Simulation summary

[LDA] SnSi2 [P-3m1]: density of states within about 0.2 eV of the Fermi level = 0.227 states/eV per atom
[rVV10] monoclinic As1 Sc3 Se1 Te5 [Cm] (remark: doubtful): density of states within about 0.2 eV of the Fermi level = 0.229 states/eV per atom
[PBEsol] vacancy-ordered double perovskite rubidium hexachloroplatinate(IV) [Fm3̄m], at the lattice parameters of Cs₂PtCl₆: lowest optical phonon at the zone centre (negative if imaginary) = 29.74 cm⁻¹, mean electronic relative permittivity = 3.052, long-wavelength refractive index (mean over directions) = 1.747, birefringence (extraordinary less ordinary index) = 0.000 [experiment: unstrained Rb2PtCl6 (Fm-3m): refractive index 1.817 (powder, at 589 nm, grain immersion in white light)]
[optB86b-vdW] orthorhombic lithium selenogallate [Ama2] (remark: doubtful: it includes the strain energy of another functional's geometry): energy relative to the I-42d order = 53.66 meV/atom
[CHGNet 0.3.0 (machine-learned potential)] hexagonal copper(I) hydride [P6₃mc], (101̄0) plane strained biaxially by -2%: energy relative to the unstrained cell = 1.251 meV/atom, mean in-plane stress, positive in tension = -1.195 GPa
[r2SCAN] tetragonal Hf1 O9 Sn2 Sr3 [P4/mmm]: calculated smallest direct gap = 2.769 eV
[TPSS] GaAlNAs [R3m]: calculated band gap = 0.00 eV
[PBEsol] cubic moly disilicide [Fm3̄m]: density of states within about 0.2 eV of the Fermi level = 0.758 states/eV per atom, mean Fermi velocity = 4.455 10⁵ m/s, energy relative to the P6222 structure = 864.2 meV/atom
[PET-OMAD-S (machine-learned potential)] orthorhombic ordered Ge₁.₅Si₁.₅N₄ [Imm2]: volume = 9.1 Å³ per atom
[PBE] SnTiMoTe6 [Cm]: density of states within about 0.2 eV of the Fermi level = 0.542 states/eV per atom
[PET-MAD-S 1.6 (machine-learned potential)] orthorhombic ordered Si₀.₅Ge₀.₅ [Ama2], -0.8% [100] uniaxial strain: lowest optical phonon at the zone centre (negative if imaginary) = 76.00 cm⁻¹
[GW (G0W0 from PBE)] stishovite (silicon dioxide): calculated band gap = 8.22 eV [experiment: optical gap 8.75 eV (single crystal, 290 K, optical absorption threshold)]
[PET-MAD-S 1.6 (machine-learned potential)] tetragonal ordered Ge₀.₂₅Si₀.₇₅ [P4̄m2] (remark: without LO-TO splitting): highest zone-center phonon frequency = 490 cm⁻¹ [experiment: Ge0.25Si0.75 (diamond-type random alloy, Fd-3m): highest zone-centre phonon 502 cm⁻¹ (film, 300 K, Raman scattering)]
[PBEsol] monoclinic Hf1 O8 Sn3 [C2/m], (001) plane strained biaxially by +0.8%: calculated band gap = 1.83 eV
[GW (G0W0 from PBE)] tetragonal ordered Hf₀.₅Ti₀.₅O₂ [P4̄m2]: calculated band gap = 3.95 eV [experiment: Hf0.5Ti0.5O2 (orthorhombic, Pbcn): optical gap 3.42 eV (film, as deposited, indirect allowed transition, XPS Hf:Ti 0.48:0.52, optical absorption)]
[PBE] rhombohedral silver indium oxide [R3̄m], at the lattice parameters of NaInO₂: mean distance to the nearest neighbour = 2.283 Å, mean distance from the Ag site to its 6 nearest neighbours = 2.518 Å
[MACE-MPA-0 (machine-learned potential)] trigonal Co2 Cu1 Nb1 [P3m1]: lowest optical phonon at the zone centre (negative if imaginary) = 71.79 cm⁻¹
[PBE] rhombohedral sodium yttrium tetrafluoride [R3̄m]: mean electron effective mass = 0.57 electron masses
[r2SCAN] Ti3C2Si [P63/mmc]: volume = 12.0 Å³ per atom [experiment: volume 12.06 Å³/atom (diffraction)]
[r2SCAN] cubic Hg1 Mn1 Ni2 [Fm3̄m]: density of states within about 0.2 eV of the Fermi level = 0.366 states/eV per atom, mean Fermi velocity = 6.248 10⁵ m/s, spin polarisation near the Fermi level = -8.42 %, largest spin moment on one atom = 3.959 μB
[r2SCAN] antifluorite dimagnesium germanide [Fm3̄m]: bulk modulus = 57 GPa [experiment: bulk modulus 54.6 GPa (single crystal, from measured single-crystal elastic constants)]
[r2SCAN] monoclinic C4 Cr1 Ti2 V1 [C2/m]: density of states within about 0.2 eV of the Fermi level = 0.457 states/eV per atom
[PBE+D3(BJ)] TiReSe4 [P-6m2]: formation energy = -0.57 eV per atom
[r2SCAN] Pb2ZrTiO6 [Pmm2], -1% biaxial strain in the (001) plane: volume = 13.8 Å³ per atom
[PBE] hexagonal tantalum mononitride [P6₃/mmc], at the lattice parameters of HfN (remark: doubtful): mean Fermi velocity = 4.987 10⁵ m/s
[vdW-DF] T2-Ta₅B₂Si (remark: doubtful: it includes the strain energy of another functional's geometry): formation energy = -0.60 eV per atom
[r2SCAN] tetragonal Ge1 Hf2 Si1 Te2 [P4̄m2], (001) plane strained biaxially by +2% (remark: doubtful: it relaxed to a cell whose proportions differ from the given one's by over 8%): volume = 23.7 Å³ per atom
[PET-OMAD-S (machine-learned potential)] Sb3GaPAs3 [Pmm2]: volume = 23.5 Å³ per atom
[PBEsol] TaNb4C5 [C2/m]: mean distance from the C site to its 6 nearest neighbours = 2.223 Å
[PBEsol] hexagonal WC [P-6m2], +0.5% biaxial strain in the (0001) plane: density of states within about 0.2 eV of the Fermi level = 0.149 states/eV per atom, energy relative to the unstrained cell = 1.259 meV/atom, mean in-plane stress, positive in tension = 4.476 GPa
[PBE] Tl2PbO3 [Cmcm], on the lattice of Cs2PbO3: calculated band gap = 0.49 eV
[PET-OMAD-S (machine-learned potential)] tetragonal In2 Pt8 Sb1 [P4/mmm]: formation energy = -0.34 eV per atom